Simulation summary

Sr$_4$AsSe$_2$ [Cmcm] was studied in r²SCAN+rVV10, where its formation energy equals -1.8 eV/atom.
TaSe$_4$Cl$_6$ [P$\bar{1}$] was studied in r²SCAN+rVV10, where its formation energy equals -0.9 eV/atom.
Within r²SCANh, LaPt [Cmcm] is found to have a formation energy of -1.3 eV/atom. In experiments on it, the formation enthalpy is -199 kJ/mol, or -1.03 eV/atom (298 K, high temperature calorimetry).
La4NiPt [P21/m] was studied in r2SCAN, where its formation energy equals -0.5 eV/atom.
ErCl$_3$ [C2/m] was studied in r²SCAN0, where its formation energy equals -2.7 eV/atom. As measured, it has a formation enthalpy of -998.7 kJ/mol (298 K).
CrAsF [C2/m] was studied in r²SCAN+rVV10, where its formation energy equals -1.3 eV/atom.
Zn$_2$V$_3$O$_8$ [P1] was studied in r²SCAN+U, where its formation energy equals -2.2 eV/atom.
Within r²SCAN+rVV10, WTcTe$_4$ [P1] is found to have a formation energy of -0.2 eV/atom.
chalcopyrite CdSnP$_2$ [I$\bar{4}$2d] was studied in MS2, where its formation energy equals -0.1 eV/atom. Measurements on it find a formation enthalpy of -89.8 kJ/mol.
Within revTPSS, marcasite-type RuSb$_2$ is found to have a formation energy of -0.3 eV/atom. In experiments on it, the formation enthalpy is -50.4 kJ/mol (by direct synthesis calorimetry).
green phase BaEr$_2$CuO$_5$ was studied in r²SCAN0, where its formation energy equals -3.1 eV/atom.
RbEuTiO$_4$ [P4/nmm] was studied in r2SCAN, where its formation energy equals -3.0 eV/atom.